Computed values

compound, space group, system, functional, remark, average volume per atom [A^3/atom], experiment
YScInN3, "I4mm, #107", biaxially strained by -3% in the (100) plane, PBEsol, -, 12.4, -
TiSi2-type titanium digermanide, -, -, PBEsol, -, 15.5, volume = 15.97 Å³/atom (diffraction)
alpha-tin(II) oxide, "P4/nmm, #129", biaxially strained by -0.75% in the (001) plane, PBE+D3(BJ), -, 17.3, "unstrained SnO (P4/nmm): volume = 18.13 Å³/atom (296 K, diffraction)"
rock-salt sodium bromide, -, biaxially strained by -1.2% in the (001) plane, LAK, -, 25.1, unstrained NaBr (Fm-3m): volume = 26.64 Å³/atom (diffraction)
Sc2InGaO6, R3, -1% biaxial strain in the (11-20) plane, MACE-MPA-0 (machine-learned potential), -, 11.6, -
ScInGaAlO6, "R3, #146", -, PET-OMAD-S (machine-learned potential), -, 10.4, -
h-boron nitride, "P63/mmc, #194", under uniaxial strain of +3.6% in the [1-100] direction, GFN1-xTB (tight binding), -, 9.4, unstrained BN (P63/mmc): volume = 9.04 Å³/atom (diffraction)
RbCdGeAs2, P-1, -2.4% uniaxial strain along [100], PET-MAD-S 1.6 (machine-learned potential), -, 27.6, "unstrained RbCdGeAs2 (P-1): volume = 27.30 Å³/atom (173 K, diffraction)"
SiGe, Imm2, -, PBEsol, -, 21.4, -
stannite-type copper iron tin selenide, -, -, PBE, -, 23.6, -
beryllium, "P63/mmc, #194", -, PBE, -, 8.0, volume = 8.11 Å³/atom (diffraction)
ordered Al1.5Ga0.5O3, "R-3, #148", ordered R-3 structure with 29% unlike-atom pairs, PBEsol, -, 8.9, -
GeTiO4, "F-43m, #216", -, PBEsol, -, 22.6, -
ordered Zr0.25Ti0.75O2, "C2/m, #12", 12 GPa, LDA, -, 10.1, -
ordered Mo0.375W0.625N, "C2/m, #12", -, TPSS, -, 10.1, -
caesium lithium yttrium chloride, "P4/mmm, #123", ordered P4/mmm structure with 33% unlike-atom pairs, PET-MAD-S 1.6 (machine-learned potential), -, 30.6, Cs2LiYCl6 (Fm-3m): volume = 28.82 Å³/atom (diffraction)
HgTe, P3221, at 1 GPa, MACE-MPA-0 (machine-learned potential), -, 32.0, HgTe (F-43m) at ambient pressure: volume = 33.50 Å³/atom (diffraction)
B1 lithium chloride, -, under uniaxial strain of -2% in the [111] direction, BLYP, -, 17.6, unstrained LiCl (Fm-3m): volume = 17.00 Å³/atom (diffraction)
rock-salt erbium monosulfide, -, -, PBE, not the ground state, 21.6, volume = 20.15 Å³/atom (diffraction)
ferroelectric lithium metatantalate, -, biaxially strained by +1.2% in the (0001) plane, PBE, -, 11.0, unstrained LiTaO3 (R3c): volume = 10.56 Å³/atom (diffraction)
ordered Hf0.5Zr0.5O2, "Cmmm, #65", under uniaxial strain of +1.6% in the [001] direction, PET-OMat-S (machine-learned potential), -, 13.0, -
Ti3HfCN3, R3m, -1% biaxial strain in the (0001) plane, GFN1-xTB (tight binding), -, 9.7, -
HfSeN2S, I-4m2, -, PBE, -, 16.0, -
Ba2ZnAsBi, "Ima2, #46", under uniaxial strain of +1.6% in the [100] direction, MACE-MPA-0 (machine-learned potential), -, 35.3, -